Calculated properties

As measured, NiS2 (Pa-3) has a formation enthalpy of -130 kJ/mol. pyrite-type nickel disulphide (space group Pa$\bar{3}$, no. 205) was studied in r2SCAN, where its ΔE$_f$ equals -0.43 eV/atom.
C15 HfV$_2$ (space group Fd$\bar{3}$m, no. 227) was studied in PBE, where its ΔE$_f$ equals 0.04 eV/atom.
When InBr3 (C2/m) is measured, the formation enthalpy is -429 kJ/mol, or -1.11 eV/atom (298 K). InBr$_3$ (indium tribromide) (space group C2/m, no. 12) was studied in RPBE, where its ΔE$_f$ equals -0.84 eV/atom.
PdPb$_2$ (space group I4/mcm, no. 140) was studied in PBE0, where its ΔE$_f$ equals -0.31 eV/atom.
In the lab, Pb2O3 (P21/c) shows a formation enthalpy of -491.7 kJ/mol (298 K). Pb$_2$O$_3$ (dilead trioxide) (space group P2$_1$/c, no. 14) was studied in vdW-DF2, where its ΔE$_f$ equals -1.16 eV/atom.
When ZnTe (F-43m) is measured, the formation enthalpy is -30 kcal/mol (298 K). ZnTe (space group F-43m) was studied in RPBE, where its ΔE$_f$ equals -0.49 eV/atom.
When PdIn (Pm-3m) is measured, the formation enthalpy is -122.8 kJ/mol, or -0.6364 eV/atom (powder, 320 K, liquid-tin solution calorimetry). Within r2SCAN, B2 PdIn is found to have a ΔE$_f$ of -0.56 eV/atom.
In experiments on WOF4 (C2/m), the formation enthalpy is -1500 kJ/mol (alkaline hydrolysis calorimetry). WOF$_4$ (tungsten(VI) oxytetrafluoride) (space group P$\bar{1}$, no. 2) was studied in optB86b-vdW, where its ΔE$_f$ equals -2.67 eV/atom.
Within r2SCAN, titanium tin carbide MAX phase is found to have a ΔE$_f$ of -0.80 eV/atom.
TbB$_4$ (terbium tetraboride) (space group P4/mbm, no. 127) was studied in PBE0, where its ΔE$_f$ equals -0.66 eV/atom.
When SrF2 (Fm-3m) is measured, the formation enthalpy is -1217.7 kJ/mol (298 K). cubic strontium difluoride (space group Fm$\bar{3}$m, no. 225) was studied in vdW-DF3-opt2, where its ΔE$_f$ equals -4.12 eV/atom.
Na$_2$Ga$_2$GeS$_6$ (space group Fdd2, no. 43) was studied in revTPSS, where its ΔE$_f$ equals -0.85 eV/atom.
Within PBE0, Cu3Au-type PdCu$_3$ is found to have a ΔE$_f$ of -0.16 eV/atom.
Measurements on GdAlO3 (Pnma) find a formation enthalpy of -1785 kJ/mol (perovskite, 298 K). Within BLYP, GdAlO3 perovskite (space group Pnma) is found to have a ΔE$_f$ of -3.39 eV/atom.
Within vdW-DF3-opt2, orthorhombic perovskite samarium scandium oxide is found to have a ΔE$_f$ of -3.75 eV/atom.
Within rev-vdW-DF2, Ba$_3$InS$_4$Cl (space group I4/mcm, no. 140) is found to have a ΔE$_f$ of -1.93 eV/atom.